Computed values

When Ga3Pd4Sb (P2_1) is calculated with r²SCAN, the volume is 16.1 Å³ per atom.
We ran r²SCAN+rVV10, against HSE06's band edges on a substitutional silicon impurity at the phosphorus site in N8P4PbSn (Pc) and found that its defect's deepest level, from the nearer band edge is 0.52 eV and its dopant acceptor level above the valence-band top is 0.52 eV.
When F2Pd (I4/m) is calculated with r²SCAN, the volume is 17.5 Å³ per atom. In experiments on F2Pd (P42/mnm), the volume is 13.87 Å³/atom (diffraction).
When K2O7Ti3 (P2_1/m) is calculated with r²SCAN, the bulk modulus is 99 GPa.
We ran HSE06 on orthorhombic ZnSnN2 (Pna21) and found that its theoretical least direct gap is 1.33 eV.
When the ordered Mg0.5Cd0.5S (100) surface (P-4m2) is calculated with r²SCAN, the surface energy is 0.57 J/m².
We ran HSE06 on InO4P (Pnma) (carriers: electrons) and found that its least vertical distance from the electrons' band to the next, near its edge, in HSE06, up to 5 eV is 1.38 eV.
When Hg15Se2 (P-3m1) is calculated with r²SCAN+rVV10, the volume is 27.0 Å³ per atom.
When Al2AsCs2RbSe3 (P2_12_12_1) is calculated with r²SCAN+rVV10, the net moment is 0.00 μB per atom.
We ran r²SCAN+rVV10 on MnO12Sn5 (Pmmm) and found that its volume is 11.6 Å³ per atom.
When orthorhombic Ba2In2O5 is calculated with r²SCAN+U, the bulk modulus is 103 GPa.
When the (110) surface of YNi4Si (Cmmm) is calculated with r²SCAN (remark: on the YNi side of (110), nearest to Ni), the barrier to splitting adsorbed NH3 in r2SCAN is 0.59 eV, the transition-state energy for splitting NH3 in r2SCAN is -0.35 eV and the energy of NH3's fragments side by side in r2SCAN is -2.51 eV.